GGA-PBEsol run on HfTa2NbC4 (space group I4/mmm) finished: average DOS within approximately ±0.4 eV of the Fermi level = 0.290 states/eV per atom
r²SCAN run on CuGaS2 (copper thiogallate) (space group Pmn21), neutral missing copper atom, 32-atom cell finished: average DOS within approximately ±0.4 eV of the Fermi level = 0.120 states/eV per atom
r2SCAN+rVV10 run on SnGePCl (space group Pmn21) finished: calculated Eg^dir = 1.403 eV
GGA-PBEsol run on Sb4AsTe4Br, 2D slab (remark: doubtful) finished: valence band maximum below the vacuum level = 5.3 eV
r2SCAN+rVV10 run on 3R graphite (carbon), 2D slab, 2 layers (remark: doubtful) finished: work function = 4.3 eV; vs observed: C (graphene monolayer, P63/mmc): work function = 4.4 eV (monolayer, UPS)
DFT-LDA run on α-Ti (space group P63/mmc), (11-20) surface, 5.9 Å film (remark: doubtful: it includes the strain energy of another functional's geometry) finished: surface formation energy = 2.2 J/m²; vs observed: Ti (P63/mmc): mean surface energy = 1.7 J/m²
GGA-PBE run on TiSiO4 (space group F-43m), neutral Ti vacancy, 24-atom cell finished: average outward relaxation of the first-neighbor shell around the defect = 0.135 Å, maximum host-atom displacement = 0.759 Å
PET-MAD-S 1.6 (machine-learned potential) run on AlZnPd4 (space group Pmn21) finished: enthalpy of formation = -0.7 eV per atom